Within DFT-PBE, wurtzite BaO [P63mc, no. 186] is found to have an average volume per atom of 26.3 Å^3/atom. Within r²SCAN+rVV10, Pd3Pb2Te2 [Pmmn] is found to have an average volume per atom of 23.6 Å^3/atom. Experiment gives it a volume of 23.04 Å³/atom (diffraction). Within PBE+U, Cd2Mn3O8 [C2/m, no. 12] is found to have an average volume per atom of 11.8 Å^3/atom. Measurements on it find a volume of 11.22 Å³/atom (diffraction). FeMnO4V [Imma, no. 74] was studied in r²SCAN+U, where its average volume per atom equals 11.0 Å^3/atom. I2KTl [I41/amd, no. 141] was studied in DFT-r2SCAN, where its average volume per atom equals 44.2 Å^3/atom. Within r²SCAN+U, F6FeKPd [P42/mmc, no. 131] is found to have an average volume per atom of 15.2 Å^3/atom. Ba2H6NaTc [Fm-3m, no. 225] was studied in DFT-r2SCAN, where its average volume per atom equals 13.6 Å^3/atom. Within r²SCAN+U, Cl2OV [Imm2, no. 44] is found to have an average volume per atom of 19.8 Å^3/atom. BeEuGe [P63/mmc, no. 194] was studied in DFT-r2SCAN, where its average volume per atom equals 20.2 Å^3/atom. Within r²SCAN+rVV10, Al2BiNa3Sn2 [Cmc21, no. 36] is found to have an average volume per atom of 26.9 Å^3/atom. Within optB86b-vdW, SiH2F2 [Amm2] is found to have an average volume per atom of 19.0 Å^3/atom. Within DFT-PBE, BLiSi2 [C2221, no. 20] is found to have an average volume per atom of 13.2 Å^3/atom. CsRb2TaTe5 [P1] was studied in r²SCAN+rVV10, where its average volume per atom equals 37.5 Å^3/atom. SrMgSiS4 [I-4] was studied in HSEsol, where its average volume per atom equals 22.9 Å^3/atom. Within DFT-r2SCAN, ordered Zr0.5Ti0.5B2 [P6/mmm, no. 191] is found to have an average volume per atom of 9.4 Å^3/atom. Pu2C3-type C3Ce2 was studied in DFT-PBE, where its average volume per atom equals 14.9 Å^3/atom. CuKLa2S4 [C2/m, no. 12] was studied in DFT-r2SCAN, where its average volume per atom equals 26.5 Å^3/atom. Na5Zr2F13 [C2/m] was studied in DFT-r2SCAN, where its average volume per atom equals 13.2 Å^3/atom. Experimentally, Na5Zr2F13 (C2/m) has a volume of 13.34 Å³/atom (diffraction). α-MoO3 [Pnma] was studied in r²SCAN+rVV10, where its average volume per atom equals 12.4 Å^3/atom. Experiment gives it a volume of 12.69 Å³/atom (diffraction). Within DFT-r2SCAN, C2Ti3 [P-3m1, no. 164] is found to have an average volume per atom of 12.1 Å^3/atom. Sr2PO3F3 [Cc] was studied in DFT-r2SCAN, where its average volume per atom equals 14.1 Å^3/atom. Within DFT-PBE, Li2O3Pb [C2/c, no. 15] is found to have an average volume per atom of 11.2 Å^3/atom. Cr2FO3 [Cmcm, no. 63] was studied in r²SCAN+U, where its average volume per atom equals 10.0 Å^3/atom. K2MgSc2S5 [P3m1] was studied in r²SCAN+rVV10, where its average volume per atom equals 22.7 Å^3/atom. Within DFT-r2SCAN, Ga4Hf3Ti2 [P63/mcm, no. 193] is found to have an average volume per atom of 17.7 Å^3/atom. CdMn3O4 [P63mc, no. 186] was studied in r²SCAN+U, where its average volume per atom equals 14.1 Å^3/atom. Within DFT-r2SCAN, Sm2Rh2Cd [P4/mbm] is found to have an average volume per atom of 21.8 Å^3/atom. Within r²SCAN+rVV10, Cr2O3 [R-3c, no. 167] is found to have an average volume per atom of 9.6 Å^3/atom. Experiment gives it a volume of 9.65 Å³/atom (diffraction). Li2CuTaSe4 [P-42m] was studied in r²SCAN+rVV10, where its average volume per atom equals 26.6 Å^3/atom. Mn3O6V [P1, no. 1] was studied in r²SCAN+U, where its average volume per atom equals 10.7 Å^3/atom. Within DFT-r2SCAN, Lu2Mg3Co2 [Cmmm] is found to have an average volume per atom of 21.1 Å^3/atom. Within DFT-r2SCAN, Li2PaAs2 [P-3m1] is found to have an average volume per atom of 21.5 Å^3/atom.